DFT results

[rev-vdW-DF2] ice VIII (dihydrogen monoxide): magnetization M = 0.0 μ_B/atom
[r2SCAN] MgHCl in Pnma, orthorhombic: magnetization M = 0.0 μ_B/atom
[r2SCAN+D4] Nb₂Te₄O₁₃ in P2₁/c, monoclinic: computed smallest direct band-gap energy Eg,dir = 3.10 eV
[r2SCAN] AgInTe in Pnma, orthorhombic: density = 6.96 g/cm^3, energy relative to competing phases = 172 meV per atom, cohesive energy = 2.66 eV/atom
[r2SCAN] caesium peroxide (Cs₂O₂) in Immm, orthorhombic: computed Kane energy parameter of the lowest vertical band-to-band transition = 0.14 eV
[r2SCAN] BaAg₂Bi₂ in P4/nmm, tetragonal: magnetization M = 0.0 μ_B/atom
[r2SCAN] ZnICl in I2₁2₁2₁, orthorhombic: V/N = 34 Å^3/atom
[r2SCAN] HfNbMo₄ in Cmmm, orthorhombic, spin-unpolarized: V/N = 17 Å^3/atom
[r2SCAN] gallium orthovanadate (GaVO₄) in I4₁md, tetragonal: r2SCAN electronic dielectric constant = 7.90
[DD-r2SCANH with spin-orbit coupling] cesium dibromoiodate(I) (CsIBr₂) in R3̄m, rhombohedral: DD-r2SCANH minimum direct gap minus fundamental gap = 0.27 eV
[G0W0 with spin-orbit coupling] SrBiO₂Cl in Cmcm, orthorhombic: computed energy band gap = 4.9 eV; vs measured: band gap 3.5 eV (powder)
[r2SCAN] rhodium dihydride (RhH₂) in P6₃mc, hexagonal: formation energy from the elements = 0.0 eV/atom
[r2SCAN+rVV10] MoIn₄S₂ in P3m1, trigonal: density = 6.51 g/cm^3, energy relative to competing phases = 40 meV per atom, cohesive energy = 3.64 eV/atom, density of states at the Fermi energy = 0.32 per eV per atom
[r2SCAN] HfTi4Ru3 in Im-3m: density = 9.06 g/cm^3, cohesive energy = 5.96 eV/atom, density of states at the Fermi energy = 0.879 per eV per atom
[HSE06] B₃AsSe₆ in Pa3̄, cubic: computed smallest direct band-gap energy Eg,dir = 3.22 eV
[PBEsol] ZrNb₃ in P4/nmm, tetragonal: V/N = 19 Å^3/atom
[r2SCAN] CaPb3F8 in Pm-3m: ε(0) = 21
[r2SCAN] ReAlSi in C2/m, monoclinic: formation energy from the elements = -0.5 eV/atom
[r2SCAN] Yb₄Rh₇P₆ in Im3̄m, cubic (remark: the magnetic order is undecided): largest atomic magnetic moment = 0.43 Bohr magnetons, μ_0M_s = 0.08 T, magnitude of the spin polarization at the Fermi level = 76 %, energy advantage of parallel spin alignment over the best alternative arrangement = 3 meV per magnetic atom
[r2SCAN] HfTiRu2 in Fm-3m: ρ(300 K) = 8 uOhm cm
[r2SCAN, of the electrons alone, at long wavelengths] Cs₂Hf(BO₃)₂ in R3̄m, rhombohedral: Δn = 0.140, index of refraction = 1.772
[a learned potential, Reuss's bound at 300 K, on a structure that the potential relaxed and DFT didn't] Li3CoO4 in P-1: Reuss-averaged bulk modulus BR at 300 K (ML potential) = 90 GPa
[phonons alone in PBEsol, at 300 K] LaNi₄Ga in P6̄m2, hexagonal: electron mean free path at 300 K = 5.9 nm
[r2SCAN] potassium aluminium tetrafluoride (KAlF₄) in P2₁/c, monoclinic: energy relative to competing phases = -5 meV per atom